compound & space group & case & functional & remark & result & observed \\
\hline
tetragonal Pb₂AlTaO₆ (lead aluminum tantalum oxide) & P4/mmm & - & r²SCAN & - & density 9.738 g/cm³; mean distance to the nearest neighbour 2.087 Å; lattice constant a 3.954 Å; lattice constant c 7.836 Å; mean distance from the Al site to its 6 nearest neighbours 1.961 Å & - \\
rhombohedral In₆GaAs₇ (indium gallium arsenide) & R3 & - & r²SCAN & - & density 5.517 g/cm³; mean distance to the nearest neighbour 2.577 Å; lattice constant a 11.30 Å; lattice constant c 10.47 Å; mean distance from the As site to its 4 nearest neighbours 2.618 Å & - \\
tetragonal Fe-Pd-Ni compound FePdNi₆ & P4/mmm & - & PBEsol & - & density 9.653 g/cm³; mean distance to the nearest neighbour 2.464 Å; lattice constant a 5.026 Å; lattice constant c 3.504 Å; mean distance from the Pd site to its 12 nearest neighbours 2.526 Å & - \\
cubic Cr-Pd compound Cr₃Pd & Pm3̄n & - & r²SCAN & - & density 8.886 g/cm³; mean distance to the nearest neighbour 2.374 Å; lattice constant a 4.612 Å; mean distance from the Cr site to its 14 nearest neighbours 2.680 Å & - \\
Mn2CdGa & P4/mmm & - & PBEsol & doubtful & density 8.352 g/cm³ & - \\
monoclinic Bi₂AlSbTe₆ & Pm & - & r²SCAN+rVV10 & - & density 6.793 g/cm³; mean distance to the nearest neighbour 2.932 Å; lattice constant a 7.391 Å; lattice constant b 4.243 Å; lattice constant c 10.68 Å; β of the conventional cell 103.4 ° & - \\
tetragonal Ta-Ni-Zn compound TaNi₂Zn₃ & P4/mmm & - & r²SCAN & - & density 10.57 g/cm³; mean distance to the nearest neighbour 2.522 Å; lattice constant a 2.845 Å; lattice constant c 9.601 Å; mean distance from the Ta site to its 12 nearest neighbours 2.809 Å & - \\
orthorhombic carbon bisulfide & Cmce & under 2 GPa pressure & HSE06+D3 & - & density 1.841 g/cm³; mean distance to the nearest neighbour 1.540 Å; shortest distance from C to another atom 1.540 Å & CS2 (Cmce) at ambient pressure: density = 1.554 g/cm³ \\
Cd3Zn & Fm-3m & - & PBEsol & - & density 8.428 g/cm³; mean distance to the nearest neighbour 2.953 Å; lattice constant a 6.821 Å; mean distance from the Cd site to its 8 nearest neighbours 2.953 Å & - \\
cubic Ag₇Ge (silver germanide) & Fm3̄m & (001)-plane biaxial strain: -0.5% & r²SCAN & - & density 9.945 g/cm³; mean distance to the nearest neighbour 2.889 Å; shortest distance from Ge to its first shell of neighbours 2.889 Å; longest distance from Ge to its first shell of neighbours 2.908 Å; strain normal to the (001) plane 0.759 % & - \\
Hf2MoSiC4 & P3m1 & P3m1 order with 10% unlike pairs & r²SCAN & - & density 8.030 g/cm³; mean distance to the nearest neighbour 2.023 Å; lattice constant a 3.350 Å; lattice constant c 22.51 Å & - \\
tetragonal CeAu₂Si₂ (cerium gold silicide) & I4/mmm & - & PBEsol & - & density 10.64 g/cm³; mean distance to the nearest neighbour 2.584 Å; lattice constant a 4.262 Å; lattice constant c 10.14 Å; mean distance from the Au site to its 4 nearest neighbours 2.540 Å & a = 4.326, c = 10.24 Å (diffraction) \\